When a neutral Ir monovacancy in Mo6IrPt [Pm-3] (32-atom host supercell) is calculated with DFT (PBEsol), the density of states N(E) averaged over approximately EF ± 0.4 eV is 0.984 states/eV per atom.
When Ga2SeS [R3m] is calculated with rev-vdW-DF2, the me* is 0.15 m0.
When Hg substituting for Ga in Ca4Ag2InGa [R-3m] (1 in 4) is calculated with DFT (PBEsol), the substitutional energy is -0.37 eV.
When the (010) surface of HgZn2O3 [Fdd2] (10.2 Å film) is calculated with optB88-vdW, the ionisation energy is 5.28 eV.
We ran MS-PBEl on BaMgBiH [P3m1] (remark: doubtful: it includes the strain energy of another functional's geometry) and found that its E_form is -0.67 eV atom⁻¹.
We ran SevenNet-0 (machine-learned potential) on a (11-20)-oriented surface of IrCo [P-6m2] (thickness t = 4.0 Å) and found that its E_surf is 2.62 J/m^2.
We ran r2SCAN+rVV10 on germanium disulfide [Fdd2] and found that its theoretical widest band gap in the vicinity of the Fermi level is 2.801 eV and its theoretical ε(lowest unoccupied) − ε(highest occupied) is 2.801 eV. When GeS2 (phase not stated) is measured, the band gap is 3.4 eV.
We ran DFT-LDA on the (100) surface of CdHg2STe2 [Imm2] (11.2 Å film) and found that its electron affinity χ is 4.91 eV.
We ran HSE06 hybrid DFT on a (100)-oriented surface of barium zincate [Pnma] (thickness t = 6.0 Å) and found that its mean nearest-neighbour distance is 2.039 Å, its slab thickness between the outermost nuclei is 4.050 Å and its shortest interatomic distance d_min is 1.832 Å.
When a (11-20)-oriented film of Zr2InN (about 10 Å thick, orientation given in the ordered crystal's axes, with gallium in place of the outermost indium) is calculated with r2SCAN meta-GGA, the density of states N(E) averaged over approximately EF ± 0.2 eV is 0.453 states/eV per atom.
When a (10-10)-oriented surface of NaTl2CrCl6 [P-3m1] (thickness t = 6.0 Å) is calculated with HSE12s, the theoretical bandgap is 4.14 eV.
When W3P [C2] is calculated with vdW-DF-C09, the density of states N(E) averaged over approximately EF ± 0.4 eV is 0.596 states/eV per atom.
When Nb2Co2SiGe [P-4m2] is calculated with r2SCAN meta-GGA (remark: doubtful), the mh* (harmonic average over directions) is 0.572 m0.
We ran r2SCAN meta-GGA on a Co atom occupying a Cu lattice site in 3R delafossite YCuO2 (1 out of 7) and found that its substitutional energy is 0.29 eV.
When a neutral Ge monovacancy in Sr2ZnGeN [P-1] (30-atom host supercell) is calculated with r2SCAN+SOC, the density of states N(E) averaged over approximately EF ± 0.4 eV is 0.198 states/eV per atom.
When an In atom occupying a Zn lattice site (site 2 of 2) in MgZnO2 [C222] (1 out of 12) is calculated with HSE06 hybrid DFT, the theoretical widest band gap in the vicinity of the Fermi level is 3.254 eV and the theoretical ε(lowest unoccupied) − ε(highest occupied) is 0.000 eV. When Mg0.5Zn0.5O (alloy) is measured, the band gap is 4.5 eV (film).
We ran SevenNet-0 (machine-learned potential) on Sc5RuAl4 [P4/mmm] and found that its Voigt–Reuss–Hill shear modulus is 21.73 GPa, its Hill-averaged Young's modulus is 60.05 GPa, its elastic stiffness coefficient c11 is 109.1 GPa, its elastic stiffness coefficient c12 is 81.47 GPa, its elastic stiffness coefficient c13 is 77.47 GPa and its elastic stiffness coefficient c33 is 85.47 GPa.
We ran GW (G0W0 from r2SCAN) on CsVP2S7 [C2] and found that its theoretical widest band gap in the vicinity of the Fermi level is 1.777 eV and its theoretical ε(lowest unoccupied) − ε(highest occupied) is 1.777 eV.
When a neutral Cu vacancy in SrCu2Al3 [Cmcm] (24-atom cell, from the pure elements) is calculated with r2SCAN+D3(BJ)-ATM+SOC (remark: doubtful: it includes the strain energy of another functional's geometry), the formation energy E_f is 1.62 eV.
When YRhSb [F-43m] is calculated with N12, the minimum optical phonon frequency ω_min at the Γ point (imaginary modes negative) is 122.6 cm^-1.
We ran r2SCAN meta-GGA on a Pd atom occupying a Lu lattice site in lutetium orthovanadate [C2/c] (1 out of 4) and found that its total spin magnetic moment of the cell is 1 μB and its maximum local spin moment is 0.585 μB.
We ran r2SCAN meta-GGA on a (001)-oriented film of iron(II) fluoride (approx. thickness 10 Å, Br instead of the outermost F) and found that its maximum local spin moment is 3.567 μB.
When Mn substituting for Cu in Ti3Cu2O [P4132] (1 in 8) is calculated with r2SCAN+rVV10, the spin polarization around the Fermi energy is -4.90 %, the total spin magnetic moment of the cell is 0.115 μB and the maximum local spin moment is 3.463 μB.
When a Te atom occupying a Zn lattice site (site 1 of 2) in α-zinc orthovanadate (1 out of 6) is calculated with r2SCAN meta-GGA, the lattice parameter a is 6.125 Å, the lattice parameter b is 11.62 Å, the lattice constant c is 8.451 Å, the mean distance between the dopant and its 6 nearest neighbours is 2.154 Å and the change in cell volume per atom is 4.457 %.
When a (110)-oriented surface of TiPd4 [I4/m] (thickness t = 4.4 Å) is calculated with r2SCAN-L, the electron work function is 4.69 eV.
When the (110) surface of MgLa2O4 [Cmce] (10.0 Å film) is calculated with DFT-LDA (remark: doubtful: it includes the strain energy of another functional's geometry), the E_surf is 1.47 J/m^2.
We ran HSE12 on Mn2CuAs2O8 [P-1] and found that its theoretical bandgap is 3.41 eV.
When a (100)-oriented surface of barium copper sulfur fluoride [P4/nmm] (thickness t = 16.1 Å) is calculated with N12-SX, the theoretical Eg^dir is 2.438 eV. In the lab, bulk BaCuSF (P4/nmm) shows a band gap of 3.2 eV (optical measurement).
We ran MACE-MPA-0 (machine-learned potential) on a (100)-oriented surface of TaNb7 [I4/mmm] (thickness t = 6.9 Å) and found that its E_surf is 2.05 J/m^2.
We ran PET-OMat-S (machine-learned potential) on Nb11ReAl4 [Immm] (near pair) and found that its pair interaction energy (negative = attractive) is 0.161 eV.
We ran r2SCAN meta-GGA on P substituting for Ge (site 2 of 8) in Sn7SiGe8 [P1] (1 in 16) and found that its theoretical ε(lowest unoccupied) − ε(highest occupied) is 0.000 eV.
When a neutral Fe-on-Si antisite in ScFe4Si2 [P42/mnm] (28-atom cell, from the pure elements) is calculated with HSE06 hybrid DFT (remark: doubtful: it includes the strain energy of another functional's geometry), the formation energy E_f is 1.98 eV.